DFT results

Si3C5 (space group P-43m); PBE; theoretical smallest direct gap: 1.645 eV
ordered Ba0.5Ca0.5ZrO3 (space group P4/mmm); PBE (remark: doubtful); hole mass (harmonic mean over directions): 1.255 m_e
BaPbSn2O6 (space group Amm2), -1% biaxial strain in the (001) plane; PBEsol; longest distance from O to its first shell of neighbours: 2.077 Å; strain normal to the (001) plane: 0.697 %
WFe (space group Cmmm); WC; density of states within about 0.4 eV of the Fermi level: 0.831 states/eV per atom; largest spin moment on one atom: 1.876 μB
ordered PbSe0.5Te0.5 (space group R-3m); LAK; theoretical band gap: 1.03 eV [expt.: PbSe0.5Te0.5 (alloy, Fm-3m): band gap = 0.3 eV (300 K, optical gap)]
ScInBi2O6 (space group R3); MACE-MPA-0 (machine-learned potential); energy of formation: -2.03 eV per atom
BaSr2MgGe2O8 (space group P-3m1), -4.5% biaxial strain in the (0001) plane; PBE (remark: doubtful); hole mass (harmonic mean over directions): 1.478 m_e; energy relative to the unstrained cell: 38.96 meV/atom
VW (space group Cmmm); PBE; density of states within about 0.2 eV of the Fermi level: 0.927 states/eV per atom; mean Fermi velocity: 4.799 10⁵ m/s
RuCoNiSi6 (space group I4mm); MACE-MPA-0 (machine-learned potential); shear modulus (Hill average): 38.64 GPa; Young's modulus (Hill average): 107.9 GPa; elastic constant C11: 225.0 GPa; elastic constant C12: 118.3 GPa; elastic constant C13: 169.5 GPa; elastic constant C33: 214.1 GPa
Sr2BiNbO6 (space group I4/m), at a pressure of 7.5 GPa; LDA; mean electron mass: 0.56 electron masses
cubic titanium(IV) carbide, uniaxially strained by +2% along [001]; PBEsol; density of states within about 0.2 eV of the Fermi level: 0.152 states/eV per atom; mean Fermi velocity: 5.617 10⁵ m/s; energy relative to the unstrained cell: 5.265 meV/atom; uniaxial stress, positive in tension: 9.205 GPa
Na2WSe4 (space group P-62m); r²SCAN; theoretical smallest direct gap: 0.351 eV
CsCl-type ScIr; PBEsol; theoretical band gap: 0.00 eV
ordered Ge0.5Si2.5N4 (space group Pm); PBEsol; volume: 10.9 Å³ per atom
La3YMn4Si4 (space group P4mm); PBE; largest spin moment on one atom: 2.000 μB
IrPt3Si4 (space group Pm); PET-OMat-S (machine-learned potential); lowest optical phonon at the zone centre (negative if imaginary): 28.58 cm⁻¹
GaTa (space group Cmmm), uniaxially strained by +3% along [010]; MACE-MPA-0 (machine-learned potential); lowest optical phonon at the zone centre (negative if imaginary): 45.79 cm⁻¹
ScBa2Cu3O7 (space group Pmmm), at a pressure of 8 GPa; PBE; volume: 12.3 Å³ per atom
ordered Ge0.5Si0.5O2 (space group P21/c); rigid-ion Morse (force field); volume: 8.9 Å³ per atom
AuGaSe2 (space group P3m1), at a pressure of 3 GPa; PBE; volume: 25.2 Å³ per atom
BaAlSiH (space group P3m1), -2.4% biaxial strain in the (0001) plane, other dimensions held; HSE06; theoretical band gap: 1.25 eV
Y2NAs (space group P3m1); HSE06@PBE; theoretical smallest direct gap: 2.010 eV
B-niobia; PBE; volume: 12.4 Å³ per atom [expt.: volume = 11.91 Å³/atom (diffraction)]
ordered GaP0.25As0.5Sb0.25 (space group Pmm2); PBEsol; shear modulus (Hill average): 41.13 GPa; Young's modulus (Hill average): 102.6 GPa; Poisson's ratio (Hill average): 0.247; Vickers hardness (empirical estimate): 6.210 GPa; longitudinal speed of sound in a polycrystal: 4.870 km/s
monoclinic hafnium dioxide (space group P21/c), uniaxially strained by +1.5% along [100]; HSE06@PBE; theoretical smallest direct gap: 5.808 eV [expt.: unstrained HfO2 (monoclinic, P21/c): smallest direct gap = 5.61 eV (powder, 300 K, diffuse reflectance)]
GeSi2N4 (space group P21/m), +1% (001) biaxial strain; PET-OMat-S (machine-learned potential); energy relative to the unstrained cell: 2.776 meV/atom; mean in-plane stress, positive in tension: 3.902 GPa
La2BiFeO6 (space group R-3); PBEsol (remark: doubtful); largest spin moment on one atom: 3.859 μB
TaGeSi (space group I4mm); r²SCAN; density of states within about 0.2 eV of the Fermi level: 0.260 states/eV per atom
ordered Ge0.25Si0.75O2 (space group C2/m), (100)-plane biaxial strain: +3%, cell clamped out of plane; rigid-ion Morse (force field); energy relative to the unstrained cell: 33.85 meV/atom; mean in-plane stress, positive in tension: 19.68 GPa
WTi3Si2Ge2 (space group Pm); revTPSS; density of states within about 0.2 eV of the Fermi level: 0.498 states/eV per atom
indium mononitride (InN) (space group P63/mmc); rev-vdW-DF2; bulk modulus: 150 GPa [expt.: InN (wurtzite, P63mc): bulk modulus = 140 GPa (X-ray)]
MoTiSi2 (space group P-6m2); SCAN; density of states within about 0.2 eV of the Fermi level: 0.423 states/eV per atom; mean Fermi velocity: 4.303 10⁵ m/s